DFT results

Mg3Zn2O5 (space group R-3m) by rigid-ion Morse (force field) (remark: without LO-TO splitting) → highest-frequency Γ mode without LO–TO splitting 713 cm-1
AgCuAl (space group P3m1), at 6 GPa by PET-OMat-S (machine-learned potential) (remark: without LO-TO splitting) → highest-frequency Γ mode without LO–TO splitting 293 cm-1
spinel MnNi2O4 by SevenNet-l3i5 (machine-learned potential) (remark: not the ground state; without LO-TO splitting) → highest-frequency Γ mode without LO–TO splitting 574 cm-1
GaAlCO (space group P3m1) by DFT-PBEsol (remark: without LO-TO splitting) → highest-frequency Γ mode without LO–TO splitting 659 cm-1
BAs (boron arsenide) (space group P6_3/mmc), -3% biaxial strain in the (0001) plane by rev-vdW-DF2 (remark: without LO-TO splitting) → highest-frequency Γ mode without LO–TO splitting 912 cm-1 [observed: unstrained BAs (zinc blende, F-43m): highest zone-centre phonon = 697.7 cm⁻¹ (single crystal, Raman spectroscopy)]
ZrTe2, sheet, +6% biaxial strain in its plane by DFT (LDA) (remark: without LO-TO splitting) → highest-frequency Γ mode without LO–TO splitting 196 cm-1
GaAlAsSb (space group Pmm2), -3% biaxial strain in the (001) plane by DFT-PBE (remark: without LO-TO splitting) → highest-frequency Γ mode without LO–TO splitting 350 cm-1
LaPdBiSb (space group P4/nmm) by DFT-PBE (remark: without LO-TO splitting) → highest-frequency Γ mode without LO–TO splitting 157 cm-1
SiSn (space group P63mc) by MACE-MPA-0 (machine-learned potential) (remark: without LO-TO splitting) → highest-frequency Γ mode without LO–TO splitting 304 cm-1
β-Si3N4 (space group P63/m), at 5 GPa by DFT-PBEsol (remark: without LO-TO splitting) → highest-frequency Γ mode without LO–TO splitting 1067 cm-1 [observed: Si3N4 (beta, P63/m) at ambient pressure: highest zone-centre phonon = 1045 cm⁻¹ (ceramic, 300 K, micro-Raman)]
V2CN (space group P4/mmm), -2.4% biaxial strain in the (110) plane, other dimensions held by PET-OMat-S (machine-learned potential) (remark: without LO-TO splitting) → highest-frequency Γ mode without LO–TO splitting 685 cm-1
tetragonal zinc difluoride, +1.6% uniaxial strain along [100] by DFT-PBEsol (remark: without LO-TO splitting) → highest-frequency Γ mode without LO–TO splitting 504 cm-1 [observed: unstrained ZnF2 (rutile, P42/mnm): highest zone-centre phonon = 522 cm⁻¹ (single crystal, B2g, Raman)]